Calculated properties

* monoclinic RhPt2Pd8 [C2/m, no. 12]: r²SCAN lattice constant a 14.11 Å, lattice constant b 3.895 Å, lattice constant c 6.153 Å, density 13.66 g/cm³, mean distance to the nearest neighbour 2.737 Å, β of the conventional cell 104.8 °
* orthorhombic K2SiP2 [Ibam, no. 72]: HSE lattice constant a 6.897 Å, lattice constant b 12.97 Å, lattice constant c 6.109 Å; vs expt.: a = 6.867 Å (quoted from Eisenmann and Somer, on the paper's own axes)
* cubic Pt7Cu [Fm-3m, no. 225], cobalt incorporated on the copper sublattice (CoCu), substitution level 1/4: GGA-PBEsol lattice constant a 7.762 Å, mean distance from the doped site to its 12 nearest neighbours 2.736 Å, change in volume per atom -0.002 %
* rhombohedral ordered Cd0.25Zn0.75S [R3m, no. 160]: r²SCAN lattice constant a 3.880 Å, lattice constant c 38.55 Å
* GaI2 [C2/m], Ge substituting for Ga, 1 in 8: rVV10 lattice constant a 10.64 Å, lattice constant b 8.504 Å, lattice constant c 5.490 Å, mean distance from the doped site to its 4 nearest neighbours 2.752 Å, change in volume per atom 0.585 %
* tetragonal BaCrS2 [P4/nmm, no. 129], copper incorporated on the chromium sublattice (CuCr), substitution level 1/8: r²SCAN lattice constant a 4.597 Å, lattice constant c 9.104 Å, mean distance from the doped site to its 5 nearest neighbours 2.448 Å, change in volume per atom -0.925 %
* tetragonal BeAg2SiSe4 [I-4, no. 82]: GGA-PBEsol lattice constant a 5.802 Å, lattice constant c 10.35 Å, density 5.422 g/cm³, mean distance to the nearest neighbour 2.333 Å, mean distance from Ag to its 4 nearest neighbours 2.606 Å
* tetragonal Pt2AuZn [P4/mmm, no. 123]: r²SCAN lattice constant a 2.849 Å, lattice constant c 7.519 Å, density 17.75 g/cm³, mean distance to the nearest neighbour 2.687 Å, mean distance from Pt to its 13 nearest neighbours 2.835 Å
* NiAs-type aluminum monophosphide, magnesium incorporated on the aluminum sublattice (MgAl), substitution level 1/18: r²SCAN lattice constant a 3.599 Å, lattice constant c 5.723 Å, mean distance from the doped site to its 6 nearest neighbours 2.572 Å, change in volume per atom 0.756 %
* tetragonal nickel cobalt oxide [I41/amd, no. 141], aluminum incorporated on the nickel sublattice (AlNi), substitution level 1/4: GGA-PBEsol lattice constant a 5.626 Å, lattice constant c 7.970 Å, mean distance from the doped site to its 4 nearest neighbours 1.805 Å, change in volume per atom -0.312 %
* triclinic copper silicofluoride [P-1, no. 2], oxygen incorporated on the fluorine sublattice (OF) (site 1 of 3), O doping level: 4.17%: HSE lattice constant a 4.878 Å, lattice constant b 5.054 Å, lattice constant c 5.068 Å, mean distance from the doped site to its 2 nearest neighbours 1.823 Å, change in volume per atom 0.284 %
* trigonal Cd2ZnS2Te [P3m1, no. 156], gallium incorporated on the cadmium sublattice (GaCd) (next to 4 S), substitution level 1/8: r²SCAN lattice constant a 4.189 Å, lattice constant c 10.37 Å, mean distance from the doped site to its 4 nearest neighbours 2.363 Å, change in volume per atom -0.508 %
* tetragonal Co6Zn2C [P4/mmm, no. 123]: GGA-PBEsol lattice constant a 3.691 Å, lattice constant c 6.885 Å, density 8.790 g/cm³, mean distance to the nearest neighbour 2.129 Å, mean distance from Co to its nearest neighbour 2.048 Å
* tetragonal Ga3Bi [P4mm, no. 99], silicon incorporated on the gallium sublattice (SiGa) (next to 4 Bi and 4 Ga), substitution level 1/24: GGA-PBEsol lattice constant a 4.010 Å, lattice constant c 5.421 Å, mean distance from the doped site to its 8 nearest neighbours 2.884 Å, change in volume per atom -0.259 %
* In3Al2P3Sb2 [Cm], N substituting for P (site 3 of 3), 1 in 9: r²SCAN lattice constant a 13.80 Å, lattice constant b 4.191 Å, lattice constant c 10.20 Å, mean distance from the doped site to its 4 nearest neighbours 2.128 Å, change in volume per atom -3.661 %
* D019 WIr3 [P63/mmc, no. 194], titanium incorporated on the iridium sublattice (TiIr), substitution level 1/18: r²SCAN lattice constant a 5.510 Å, lattice constant c 4.410 Å, mean distance from the doped site to its 12 nearest neighbours 2.737 Å, change in volume per atom 0.406 %
* cubic Nb48Te15Br [Pm-3, no. 200]: r²SCAN lattice constant a 10.54 Å
* CsAgRuCl6 [P312]: GGA-PBEsol lattice constant a 6.568 Å, lattice constant c 7.503 Å, density 3.285 g/cm³, mean distance to the nearest neighbour 2.476 Å, mean distance from Cl to its nearest neighbour 2.317 Å
* wurtzite gallium mononitride, copper incorporated on the gallium sublattice (CuGa), substitution level 1/18: GGA-PBEsol lattice constant a 3.184 Å, lattice constant c 5.182 Å, mean distance from the doped site to its 4 nearest neighbours 1.974 Å, change in volume per atom -0.008 %
* Hf3VS4Se4 [Pm], P substituting for Se (site 3 of 4), 25% P: r2SCAN+D3(BJ) lattice constant a 5.870 Å, lattice constant b 3.577 Å, lattice constant c 12.45 Å, mean distance from the doped site to its 3 nearest neighbours 2.419 Å, change in volume per atom -2.559 %
* Ag2HgBr4 [I-42m], Cl substituting for Br, 1 in 20: HSE lattice constant a 6.305 Å, lattice constant c 12.08 Å, mean distance from the doped site to its 3 nearest neighbours 2.599 Å, change in volume per atom 0.073 %
* orthorhombic YRh2Ga2 [Cmme, no. 67], indium incorporated on the gallium sublattice (InGa) (4-fold site), substitution level 1/12: r²SCAN lattice constant a 6.015 Å, lattice constant b 6.008 Å, lattice constant c 9.950 Å, mean distance from the doped site to its 4 nearest neighbours 2.632 Å, change in volume per atom 1.346 %
* In3AlP3Sb [Cm]: r²SCAN lattice constant a 15.55 Å, lattice constant b 4.226 Å, lattice constant c 7.276 Å
* PbSe [P63/mmc]: r²SCAN lattice constant a 4.229 Å, lattice constant c 7.632 Å, density 8.039 g/cm³, mean distance to the nearest neighbour 3.099 Å, mean distance from Pb to its 6 nearest neighbours 3.099 Å; vs expt.: PbSe (NaCl type, Fm-3m): density = 8.274 g/cm³ (300 K)
* Rh3Co3Al2 [Pm]: GGA-PBEsol lattice constant a 5.048 Å, lattice constant b 3.948 Å, lattice constant c 5.103 Å, density 9.053 g/cm³, mean distance to the nearest neighbour 2.445 Å, mean distance from Rh to its 13 nearest neighbours 2.658 Å
* orthorhombic Ca4N2Se [Cmcm, no. 63], chlorine incorporated on the selenium sublattice (ClSe), substitution level 1/4: r²SCAN lattice constant a 3.715 Å, lattice constant b 12.21 Å, lattice constant c 12.25 Å, mean distance from the doped site to its 8 nearest neighbours 3.109 Å, change in volume per atom -0.009 %
* trigonal Pb2SnSSe2 [P-3m1, no. 164]: r²SCAN lattice constant a 4.284 Å, lattice constant c 10.49 Å, density 7.198 g/cm³, mean distance to the nearest neighbour 3.005 Å, shortest distance between two atoms 2.997 Å
* trigonal Mg2Ga [P31c, no. 159], germanium incorporated on the gallium sublattice (GeGa) (9-fold site), substitution level 1/18: GGA-PBEsol (remark: doubtful: the cells may differ in a second way, such as a distortion that only some of them made, so their differences needn't come from the stated change) lattice constant a 7.778 Å, lattice constant c 6.747 Å
* monoclinic Ca6Si2O [P21/c, no. 14]: r²SCAN lattice constant a 6.769 Å, lattice constant b 6.883 Å, lattice constant c 11.75 Å
* Mg3FeAl9Si5 [P-62m]: r²SCAN lattice constant a 6.589 Å, lattice constant c 7.832 Å; vs expt.: a = 6.64, c = 7.92 Å (diffraction)
* hexagonal ScZn2 [P63/mmc, no. 194]: r²SCAN lattice constant a 5.218 Å, lattice constant c 8.408 Å; vs expt.: a = 5.251, c = 8.477 Å (single crystal, single-crystal diffraction)
* stannite Ag2CdSnSe4, bismuth incorporated on the selenium sublattice (BiSe), substitution level 1/20: r²SCAN lattice constant a 6.012 Å, lattice constant c 12.52 Å, mean distance from the doped site to its 4 nearest neighbours 2.882 Å, change in volume per atom 0.880 %